{"compound": "I-gold monobromide", "system": "+1.5% biaxial strain in the (001) plane", "method": "optB88-vdW", "electron band mass [m0]": 0.66}
{"compound": "orthorhombic GaAlO3", "space_group": "Pnma", "system": "on the lattice of ScGaO3", "method": "HSE03", "calculated lowest direct bandgap [eV]": 3.202, "observed": "GaAlO3 (alloy, R-3c): band gap = 6.45 eV (film, XPS energy-loss onset)"}
{"compound": "WMoS2Se2", "space_group": "Pm", "system": "-1.5% biaxial strain in the (001) plane", "method": "GFN1-xTB (tight binding)", "volume [A^3/atom]": 18}
{"compound": "Hf3ZrSe8", "space_group": "P-4m2", "method": "HSE06@PBE", "calculated band gap [eV]": 0.9}
{"compound": "C15 ZrMn2", "space_group": "Fd-3m", "method": "DFT (PBE)", "ρ [g/cm³]": 7.732, "average distance from each atom to its closest neighbor [Å]": 2.624, "unit-cell parameter a [Å]": 7.017, "average distance from the Mn site to its 6 nearest neighbors [Å]": 2.481}
{"compound": "orthorhombic InAlAsBi", "space_group": "Pmm2", "system": "on the lattice of InAlAsSb", "method": "PBE+D3(BJ)", "bulk modulus K [GPa]": 60}
{"compound": "monoclinic Ga4InYN6", "space_group": "Cm", "system": "+2.4% biaxial strain in the (010) plane", "method": "DFT (PBE)", "longest Y bond length in the first coordination shell [Å]": 2.338, "strain along the (010) plane normal [%]": -1.808}
{"compound": "orthorhombic NbBiBa2O6", "space_group": "Pmm2", "method": "r²SCAN+rVV10", "remark": "doubtful", "reciprocal of the direction-averaged inverse hole effective mass [m0]": 1.029}